Calculated properties

| Crystal | Space group | Case | Theory | Remark | Result | measured |
|---|---|---|---|---|---|---|
| orthorhombic Li12Mn4O11S | Amm2, orthorhombic | - | DFT-r2SCAN | not the ground state | magnetic moment 0.57 μB/atom | - |
| trigonal AlN2Y | P3m1, trigonal | - | DFT-PBEsol | - | electron effective mass 0.31 m_e | - |
| RhIrO4 | Cmmm | -2% biaxial strain in the (100) plane | DFT-PBE | - | longest distance from Ir to its first shell of neighbours 1.966 Å; strain normal to the (100) plane 1.023 % | - |
| rhombohedral ordered In1.5Al0.5O3 | R3, rhombohedral | - | DFT-r2SCAN | - | calculated band gap 2.41 eV | - |
| rhombohedral ordered LiTa0.5Nb0.5O3 | R-3, rhombohedral | under uniaxial strain of +1.5% in the [0001] direction | DFT-PBE | - | volume 10.9 Å³/atom | - |
| EuGeN2 | P3m1 | +2.4% uniaxial strain along [1-100] | DFT-PBEsol | - | lattice constant a 3.529 Å; lattice constant c 5.823 Å; density 6.784 g/cm³; mean distance to the nearest neighbour 1.986 Å; shortest distance from N to its first shell of neighbours 1.810 Å; longest distance from N to its first shell of neighbours 2.139 Å | - |
| BaCaRu2O6 | Imm2 | on the lattice of BaSrRu2O6 | DFT (LDA) | - | magnetic moment 0.30 μB/atom | - |
| Ni3Ga2Sb2 | C2/m | +3% uniaxial strain along [100] | DFT-PBE | - | lattice constant a 12.65 Å; lattice constant b 3.782 Å; lattice constant c 5.678 Å; density 7.566 g/cm³; mean distance to the nearest neighbour 2.456 Å; shortest distance from Ga to its first shell of neighbours 2.413 Å | - |
| Sn2PtS2Se4 | - | sheet, +0.8% biaxial strain in its plane | HSE06@PBE | - | ionization potential 6.25 eV | - |
| orthorhombic ordered In0.75Ga0.25P0.75As0.25 | Amm2, orthorhombic | - | DFT-PBEsol | - | calculated smallest direct gap 0.390 eV | - |
| trigonal ordered Sn0.25Ge0.625Si0.125 | P3m1, trigonal | under +3.38% shear between [11-20] and [1-100] | DFT-PBEsol | - | mean distance to the nearest neighbour 2.512 Å; shortest distance from Si to its first shell of neighbours 2.480 Å; longest distance from Si to its first shell of neighbours 2.588 Å | - |
| C16 NiZr2 | - | (100) biaxial strain, ε = -1.5% | DFT-r2SCAN | - | volume 18.1 Å³/atom | unstrained NiZr2 (I4/mcm): volume = 18.47 Å³/atom (diffraction) |